Calculated properties

DFT-LDA run on ordered In0.5Sc0.5N (space group P3m1, #156), under 12 GPa pressure finished: volume = 12.8 Å³ per atom
GGA-PBE run on ordered SnS0.5Se0.5 (space group Pmm2, #25) finished: volume = 26.8 Å³ per atom
PET-OMAD-S (machine-learned potential) run on RuNiGe4 (space group R-3m, #166), under biaxial strain of +1% in the (10-10) plane finished: volume = 15.9 Å³ per atom
rev-vdW-DF2 run on ordered TiS0.5Se1.5 (space group P3m1, #156) finished: volume = 21.3 Å³ per atom
r2SCAN meta-GGA run on ordered W0.5Mo0.5O3 (space group Cmm2, #35), [001] axis strained uniaxially by +3% finished: volume = 14.3 Å³ per atom
GGA-PBE run on Ba3In2O6 (space group I4/mmm), -1.6% biaxial strain in the (100) plane finished: volume = 17.6 Å³ per atom; vs lab value: unstrained Ba3In2O6 (I4/mmm): volume = 17.33 Å³/atom (diffraction)
GGA-PBE run on HgNI (space group P21/c, #14), under 4 GPa pressure finished: volume = 28.3 Å³ per atom
GGA-PBE run on Pb3ZrTi2O9 (space group Pmm2, #25), under biaxial strain of -0.8% in the (001) plane finished: volume = 14.5 Å³ per atom
GGA-PBE run on V9CrFe2Ga4 (space group Pm, #6) finished: volume = 13.0 Å³ per atom
EAM (force field) run on Co9PtNi2 (space group P4/mmm, #123), under biaxial strain of +4.5% in the (001) plane finished: volume = 11.5 Å³ per atom
PET-OMat-S (machine-learned potential) run on GeSb2Te4 (space group I-4m2), at 1 GPa finished: volume = 31.7 Å³ per atom
PET-OMAD-S (machine-learned potential) run on w-BN, under biaxial strain of +1.6% in the (11-20) plane finished: volume = 6.0 Å³ per atom; vs lab value: unstrained BN (F-43m): volume = 5.91 Å³/atom (diffraction)
GGA-PBEsol run on Nb3CrN4 (space group C2/m) (remark: not the ground state) finished: volume = 10.0 Å³ per atom
GGA-PBEsol run on LaIn2N3 (space group P-3m1) finished: volume = 14.2 Å³ per atom
GGA-PBEsol run on α-quartz SiO2 (space group P3221, #154) finished: volume = 12.8 Å³ per atom; vs lab value: volume = 12.62 Å³/atom (diffraction)
GGA-PBEsol run on Pb3SnTi2O9 (space group Cmmm, #65), under 4.5 GPa pressure finished: volume = 12.3 Å³ per atom